First-principles data

Fe in place of Al at the 180° domain wall on (10-10) in wurtzite AlN, the zigzag inversion boundary IDB*, charge 0, one defect per 93 Å² of wall, wall moving held flat / r2SCAN on r2SCAN+rVV10 geometries (remark: not checked against measurements) / activation energy for the domain wall to step through the defect (easier direction): 3.030 eV / domain-wall step barrier through the defect, harder direction: 3.111 eV / overall migration barrier of the domain wall past the defect in the easier direction: 3.168 eV / overall migration barrier of the domain wall past the defect in the harder direction: 3.184 eV / domain-wall propagation barrier in the absence of the defect, at equal wall area: 3.110 eV
monoclinic HfO2 in P21/c, interstitial C, charge +1, spin 1/2, about C1 symmetry, nucleus: O with 4 Hf at 2.08 to 2.24 Å, 2.54 Å from the atom with the most spin / HSE / ¹⁷O isotropic hyperfine coupling constant: -18.0 MHz / b(¹⁷O) in A∥ = a + 2b: -3.09 MHz / quadrupolar coupling constant χ of oxygen-17: -1.06 MHz / EFG asymmetry parameter η: 0.43 / integrated spin magnetization in the atom's Voronoi volume: 0.021 electrons / s-orbital spin population in the atom's PAW sphere: 0.002 electrons
Zr(NMe2)4 adsorbed on Ir(111), with a quarter layer of O in fcc hollows (2×2), coverage 0.98 × 10¹⁴ cm⁻², molecular state / rev-vdW-DF2 (remark: not checked against measurements) / adsorption energy E_ads (negative = exothermic): -3.24 eV
otherwise H-passivated 4H-SiC(0001) surface with bilayer-high steps, reaction SiHCl3(g) → SiCl3* + H* (dissociative adsorption; SiCl3 goes to the C atom and H to the Si atom) at an atom of a step's edge and the lower terrace's nearest (bare C and bare Si), 2.62 nm² slab cell / transition-state theory on RPBE//r2SCAN+rVV10 (remark: r2SCAN+rVV10 missed its lab check on barriers) / log₁₀ of the rate of crossing the barrier from the gas, per free site, in s⁻¹, at p = 1 Torr and T = 1100 °C: -1.7 / log₁₀ of the rate of crossing the barrier from the gas, per free site, in s⁻¹, at p = 1 Torr and T = 1350 °C: -1.1 / log₁₀ of the rate of crossing the barrier from the gas, per free site, in s⁻¹, at p = 1 Torr and T = 1600 °C: -0.7
gaseous HfCl3(NMe3), name: trichloro(trimethylamine)hafnium / ωB97M-V//ωB97X-D3(BJ) (remark: not checked against measurements) / AIE: 5.36 eV
gaseous HfCp(OH)3⁺, doublet, cation of: (cyclopentadienyl)trihydroxohafnium / ωB97X-D3(BJ) / shortest Hf–C bond length (central atom to ligand): 2.609 Å / longest Hf(center)–C(ligand) distance: 2.706 Å / shortest Hf–O bond length (central atom to ligand): 1.896 Å / longest Hf(center)–O(ligand) distance: 1.905 Å / minimum Cp–Hf–O angle: 104 degrees / widest angle at hafnium between a cyclopentadienyl ring centroid and oxygen: 116 degrees
benzotriazole adsorbed on hydroxylated monoclinic ZrO2(-111), with 4.5 bridging OH per nm², coverage 0.75 per nm², reacted: split into C6H4N3 (on Zr) and H (on O), 1 N-H bond opened / ωB97M-V//r2SCAN+rVV10 (remark: not checked against measurements; other products may be lower) / E_ads for reactive adsorption from the gas phase (negative if exothermic): -2.13 eV
wurtzite Al0.83Sc0.17N with 4.17% La on the cation sublattice, 0 GPa, Al38Sc8La2N48 quasirandom supercell, single configuration / r²SCAN / ε_11^S (static, ⊥ c): 9.54 / static k value along c at fixed strain: 11.78
aqueous conversion of [TaO(NH3)(OH)3(H2O)] (distorted octahedral, singlet) to [Ta(NH3)(OH)5] (octahedral, singlet), any H2O consumed or released counted as liquid water / ωB97M-V/SMD//B3LYP-D4 with no outer waters (remark: not checked against measurements) / change in standard Gibbs free energy at 25 °C: -7.3 kJ/mol
perovskite-type SrTiO3, (001) film clamped to the lattice of SrRuO3, space group Cc, pseudocubic axes a ≤ b / r2SCAN+rVV10 (remark: not checked against measurements; functionals disagree on how polar it is; its symmetry isn't settled; omits the quantum motion that keeps real SrTiO3 non-polar) / mean Ti polar displacement along the a axis: 0.051 Å / polar displacement parallel to b averaged over titanium sites: 0.053 Å / average polar displacement of Ti along c: 0.010 Å
[Ti(OH)4(H2O)2](aq) + C2H8O7P2 ⇌ [TiO(C2H6O7P2)(H2O)3](aq) + 2 H2O, ligand, in any protonation state: 1-hydroxyethane-1,1-diphosphonate / ωB97M-V/C-PCM//B3LYP-D4 with no outer waters (remark: not checked against measurements, and ωB97M-V/SMD's mean absolute error on binding constants is 8.1 log units) / decimal logarithm of the equilibrium constant K at 25 °C: 16.0
amorphous In-Ga-Zn-O (In:Ga:Zn = 3:1:1), In atom (neighbours O at 2.14, 2.16, 2.18 and 2.22 Å; nearest metal Zn at 2.96 Å; 2.17 Å from the defect) at an O vacancy (charge +1; the missing O was bonded to 4 In; nearest metals In at 2.1 Å, In at 2.2 Å, In at 2.5 Å, In at 2.6 Å and In at 3.6 Å) / r²SCAN (remark: not checked against measurements; a learned potential made the glass; the structure isn't a minimum in HSE06; this method's Ga and In couplings were 30 to 70% too small in two measured radicals; the isotropic part lacks core polarization; this form is never the stable one in HSE06) / isotropic hyperfine interaction with the indium-115 nucleus: 1501 MHz / smallest-magnitude principal value of the ¹¹⁵In hyperfine tensor: 1455 MHz / principal value of A(¹¹⁵In) with the second-largest magnitude: 1458 MHz / largest-magnitude principal value of the ¹¹⁵In hyperfine tensor: 1589 MHz
InGaZnO4 in the amorphous phase, Ga atom (bonded to 4 O; 2.27 Å from the defect) at interstitial H (charge -1; as a hydroxyl; nearest metals Ga at 2.3 Å, Ga at 2.4 Å, Ga at 2.7 Å, Zn at 2.7 Å and Zn at 2.7 Å) / r²SCAN (remark: not checked against measurements; a learned potential made the glass; the structure isn't a minimum in HSE06; it may ionize in a larger cell; metals trap two of the electrons, and in HSE06 such forms are almost never as stable as charge +1; includes a lasting rearrangement of the glass; without the cell's charged background, about 0.2 eV higher per unit of positive charge; with the core hole its sign may differ) / initial-state Ga 1s binding energy relative to the average for gallium in the defect-free film: 0.29 eV / change in the atom's initial-state Ga 1s binding energy on introducing the defect: 0.12 eV
amorphous SiO2 with 4.1 OH per nm², reaction O-[C4H12NSi]* + HfCl4 → O-HfCl3* + [C4H12NSi]Cl at a full inhibitor layer of bis(dimethylamino)dimethylsilane (bound by SiMe2(NMe2)2 + H* → SiC4H12N* + C2H7N; 2.1 per nm²), less one molecule per cell,, 1.45 nm² cell, gas at 10 Pa / transition-state theory on HSE06-D3(BJ)//r2SCAN+rVV10 (remark: not checked against measurements; one patch of a glass that a learned potential made; the reference layer relaxed to a lower form; the slab has a lower form; with estimated vibrations) / log10 of the rate constant from the adsorbed state in s⁻¹ at 250 °C: -4.9
Al in place of one Si atom 5.4 Å below the Si-terminated C49-TiSi2(021) surface, axes a < c < b / r2SCAN+rVV10 on rescaled rev-vdW-DF2 geometries (remark: the same calculation in rev-vdW-DF2 missed its lab check on pure metals; the real surface would probably be partly covered by its own adatoms) / reaction energy ΔE for host + Al(s) → Al-substituted host + Si(s): 0.30 eV
Σ75 (7-51)[11-2] symmetric tilt grain boundary in rock-salt HfN / RPBE (remark: not checked against measurements) / work of separation: 2.38 J m-2
ScPtZn in Cmcm, r2SCAN structure, axes a < c < b / HSE / (ρ₀λ)_a, constant mean free path: 9.64 ×10⁻¹⁶ Ω m² / product of bulk resistivity and electron mean free path for current along b, with constant mean free path: 18.1 ×10⁻¹⁶ Ω m² / ρλ along the c axis at constant λ: 14.7 ×10⁻¹⁶ Ω m² / ratio λ/⟨σ⟩ of mean free path to direction-averaged conductivity (constant λ): 13.2 ×10⁻¹⁶ Ω m²
dissociation of adsorbed CH3N(CH)CHCH(O)N(CH3)CH3 into adsorbed CH3N(C)CHCH(O)N(CH3)CH3 and H on Co(0001) / harmonic transition-state theory on rev-vdW-DF2 (remark: this method missed its lab check on barriers) / log10 of the forward rate constant in s⁻¹ at 200 °C: 9.8 / log10 of the forward rate constant in s⁻¹ at 300 °C: 10.4 / log10 of the forward rate constant in s⁻¹ at 400 °C: 10.9 / log10 of the site-normalized backward rate constant in s⁻¹ at unit coverages, 300 °C: 7.9
amorphous Si3N4 with 4.3 F and 4.3 NH per nm², band of the N-H stretch of weakly hydrogen-bonded NH bonded to two Si (one mode per cell), 1.2 nm² cell / GGA-PBEsol (remark: not checked against measurements; one small patch, and a learned potential made the glass) / surface-normal component of the infrared intensity per cell: 17 km/mol
a-In-Zn-O (cation ratio In:Zn = 1:5), 60 Zn atoms, melt-quench model no. 1, without defects / r²SCAN (remark: not checked against measurements; a learned potential made the glass) / average initial-state Zn 1s binding energy shift of the 53 atoms coordinated by 4 O, relative to the average over all Zn atoms: 0.02 eV / average initial-state Zn 1s binding energy shift of the 7 atoms coordinated by 5 O, relative to the average over all Zn atoms: -0.18 eV
Si(100)-(2×1), with one H on each dimer atom, C atom (in C13H17HfO; bonded to 3 H and C; 3.8 Å above the adsorbate-free surface's top heavy atom) of the adsorbed product of the step Si-H* + Hf(MeCp)2Me(OMe) → Si-Hf(MeCp)2(OMe)* + CH4, coverage 0.85 per nm² / r2SCAN on r2SCAN+rVV10 geometries (remark: the product may have lower forms) / Bader charge on C in the ground state: 0.08 e / final-state Bader charge of C, including the core-hole charge: -1.13 e / increase in the adsorbate's Bader electron population with the core hole (an overestimate of the charge transfer): 0.15
tetragonal (P4mm) PbTiO3(001) sandwiched between SrO-terminated SrIrO3(001) electrodes under short-circuit conditions, ferroelectric thickness 17 cation layers, TiO2 terminal planes, cubic perovskite SrIrO3 contacts strained to match the film, ideally abrupt interfaces, one domain / PBEsol on r2SCAN+rVV10 geometries (remark: the same calculation in HSE06 missed its lab check; carriers spilled into the film in r2SCAN+rVV10, so barriers and fields reflect a pinned band edge, not the interface) / φ_Bn at the interface where P points from the electrode into the film: 1.06 eV / φ_Bn at the interface where P points from the film into the electrode: -0.19 eV / φ_Bp at the interface where P points from the electrode into the film: 0.55 eV / E_F − E_V at the interface that the polarisation points towards: 1.80 eV
gas-phase dissociative electron attachment e⁻ + HfCp2(OH) → HfCp(OH) + Cp⁻ / r2SCAN-D4//ωB97X-D3(BJ) (remark: not checked against measurements) / thermochemical onset at 0 K: 2.68 eV
L12 MgAg3 in Pm-3m / RPBE / lattice parameter along the a axis: 4.2201 Å; vs experiment: a = 4.109 Å (diffraction)